Compound; Space group; Case; Method; Remark; Result; lab value
intermetallic TaMo5; P2/m, No. 10; -; PW91; -; density of states within about 0.2 eV of the Fermi level 0.524 states/eV per atom; -
Gd8O8S3Te; P4/mmm, No. 123; -; PBE+U; -; volume 18.5 Å³ per atom; -
rhenium molybdenum oxide (Re3MoO12); P4/mmm, No. 123; -; PET-OMat-S (machine-learned potential); -; bulk modulus 225 GPa; -
rock-salt gallium nitride; -; -; PET-OMAD-S (machine-learned potential); -; "shear modulus (Hill average) 155.0 GPa; Young's modulus (Hill average) 384.7 GPa; elastic constant C11 367.2 GPa; elastic constant C12 187.5 GPa; elastic constant C44 223.3 GPa"; GaN (P63mc): shear modulus 120 GPa (isotropic average), Young's modulus 290 GPa
InHgO; P4/mmm; -; SevenNet-l3i5 (machine-learned potential); doubtful: it relaxed to a cell whose proportions differ from the given one's by over 8%; "shear modulus (Hill average) 17.23 GPa; Young's modulus (Hill average) 48.40 GPa; elastic constant C11 100.3 GPa; elastic constant C12 73.19 GPa; elastic constant C13 67.32 GPa; elastic constant C33 154.9 GPa"; -
intermetallic NbTaMo2; Fm-3m, No. 225; on the lattice of NbWMo2; DFT (r2SCAN); -; "density of states within about 0.2 eV of the Fermi level 0.541 states/eV per atom; mean Fermi velocity 8.586 10⁵ m/s"; -
hafnium platinum silicide (HfPtSi2); Pmmm, No. 47; -; DFT-PBEsol; -; calculated band gap 0.00 eV; -
yttrium indium nitride (Y2InN3); P-3m1, No. 164; +1% uniaxial strain along [0001]; PET-OMAD-S (machine-learned potential); -; volume 13.8 Å³ per atom; -
inverse Heusler Mn2CoAl; -; +1.6% biaxial strain in the (001) plane; MACE-MPA-0 (machine-learned potential); -; "energy relative to the unstrained cell 3.162 meV/atom; mean in-plane stress, positive in tension 2.704 GPa"; -
rock-salt ZrC; Fm-3m; at 20 GPa; AM05; -; "density of states within about 0.2 eV of the Fermi level 0.146 states/eV per atom; Drude plasma energy (mean over directions) 3.370 eV; resistivity times mean free path, ρλ (mean over directions) 28.25 10⁻¹⁶ Ω m²"; -
lead tin oxide (PbSnO2); -; sheet, -1.5% uniaxial strain along a shortest lattice vector; DFT (r2SCAN); -; calculated band gap 2.93 eV; -
HfCo2; Fd-3m; -1.5% biaxial strain in the (001) plane; AM05; -; calculated band gap 0.00 eV; -
Cr3Si; Pm-3n; -1% biaxial strain in the (110) plane; DFT (r2SCAN); -; "density of states within about 0.2 eV of the Fermi level 0.639 states/eV per atom; energy relative to the unstrained cell 3.872 meV/atom; mean in-plane stress, positive in tension -5.687 GPa"; -
tantalum niobium oxide (TaNbO4); Cmmm, No. 65; -; MACE-MPA-0 (machine-learned potential); -; bulk modulus 227 GPa; -
intermetallic ScTaGa2; Pmm2, No. 25; -; PET-OMAD-S (machine-learned potential); -; formation energy -0.25 eV per atom; -
zirconium niobium silicide (ZrNb3Si4); Pm, No. 6; -; DFT-PBE; -; density of states within about 0.2 eV of the Fermi level 0.519 states/eV per atom; -
Ge2SSe; P21/m; +1.2% biaxial strain in the (001) plane; GW (G0W0 from PBE); -; calculated smallest direct gap 1.495 eV; unstrained Ge2SSe (alloy, Pnma): smallest direct gap 1.38 eV (polarised absorption and photoreflectance)
gallium(II) sulfide; -; sheet; PET-OMAD-S (machine-learned potential); -; lowest optical phonon at the zone centre (negative if imaginary) 66.19 cm⁻¹; -
CuCr2S4; C2/m; -; SevenNet-0 (machine-learned potential); not the ground state; energy relative to the I41/amd structure 121.6 meV/atom; -
cadmium zinc selenide (CdZn3Se4); P-43m, No. 215; -; r2SCAN0; -; calculated band gap 3.17 eV; CdZn3Se4 (alloy, F-43m): band gap 2.46 eV (film, 15 K, photoluminescence)
Pd2SeTe; P-6m2, No. 187; -; PET-OMAD-S (machine-learned potential); -; bulk modulus 119 GPa; -
Pb2Sn8Se5Te5; Cm, No. 8; -0.8% biaxial strain in the (001) plane; DFT (r2SCAN); -; "lattice constant a 31.75 Å; lattice constant b 4.357 Å; lattice constant c 9.024 Å; density 6.471 g/cm³; mean distance to the nearest neighbour 2.935 Å; shortest distance from Se to its first shell of neighbours 2.803 Å"; -
zinc indium selenide; Aem2, No. 39; -1.2% biaxial strain in the (001) plane; SCAN; -; mean electron effective mass 0.13 electron masses; -
Sr6N2BiSb; Fm-3m, No. 225; -; PET-OMAD-S (machine-learned potential); without LO-TO splitting; highest zone-center phonon frequency 412 cm⁻¹; -
monoclinic hafnium oxide; -; +2% biaxial strain in the (001) plane; PW91; -; mean electron effective mass 1.49 electron masses; -
vanadium tin sulfide (VSnS4); P3m1, No. 156; -; PBE+D3(BJ); -; volume 19.9 Å³ per atom; -
Pb6SiO8; P6_3mc, No. 186; on the lattice of Sn6SiO8; DFT-PBEsol; -; "mean distance to the nearest neighbour 1.996 Å; mean distance from the Pb site to its 2 nearest neighbours 2.180 Å"; -
In6GaSbAs6; R3m, No. 160; at 0.5 GPa; WC; -; volume 28.5 Å³ per atom; -
hafnium pentatelluride; Cmcm, No. 63; -; r2SCAN+rVV10; -; "shear modulus (Hill average) 12.11 GPa; Young's modulus (Hill average) 31.28 GPa; Poisson's ratio (Hill average) 0.292"; -
Zn7S4Se3; R3m, No. 160; +2.4% biaxial strain in the (0001) plane, other dimensions held; optB88-vdW; -; "energy relative to the unstrained cell 11.48 meV/atom; mean in-plane stress, positive in tension 3.357 GPa"; -
t-zirconia; -; +2.4% biaxial strain in the (001) plane, other dimensions held; CHGNet 0.3.0 (machine-learned potential); -; "energy relative to the unstrained cell 19.50 meV/atom; mean in-plane stress, positive in tension 10.59 GPa"; -
sodium magnesium phosphide (NaMgP); P6_3mc, No. 186; +0.75% biaxial strain in the (0001) plane; DFT-PBEsol; -; "energy relative to the unstrained cell 1.044 meV/atom; mean in-plane stress, positive in tension 0.884 GPa"; -